Q: What does DFT-HSE06 give for Sn_Ga (10-fold site) in Ga₃Cu₂Sc₃ (space group Cmcm) (substituted fraction x = 1/18)?
A: The N(E) within ~0.4 eV of EF is 0.407 states/eV per atom.

Task: estimate the rVV10 result for a (100)-oriented Ag₃PSe₄ surface (space group Pmn2₁) (15.7 Å thick) (remark: doubtful: it includes the strain energy of another functional's geometry).
Answer: specific surface energy 0.41 J/m^2

Q: What does PBEsol+U+D3(BJ) give for the (100) surface of Na2UO4 (space group Pbam) (11.4 Å film)?
A: The ionisation energy is 5.90 eV.

Task: estimate the DFT-PBEsol result for Sb substituting for Nb (site 2 of 2) in Ca2Nb3O8 (space group C2/m) (1 in 6).
Answer: substitution energy E_sub 3.77 eV

In the lab, NiY2BaO5 (Immm) shows a volume of 13.63 Å³/atom (diffraction).
Q: What does DFT-PBEsol give for NiY₂BaO₅ (space group Immm) (remark: not the ground state; doubtful)?
A: The cell volume per atom is 13.2 Å3/atom.

Q: What does optB88-vdW give for Ag₈Sc (space group I4/mmm)?
A: The N(E) within ~0.2 eV of EF is 0.481 states/eV per atom.

Q: What does DFT-r2SCAN give for a (10-10)-oriented IrNaRb₂Br₆ surface (space group P-3m1) (12.7 Å thick)?
A: The computed VBM–CBM gap is 2.16 eV.

Task: estimate the DFT-HSE06 result for CrTi₃Zr₂N₆ (space group Amm2).
Answer: N(E) within ~0.4 eV of EF 0.267 states/eV per atom, DOS spin polarization near EF -6.11 % and largest atomic spin magnetic moment 2.764 μB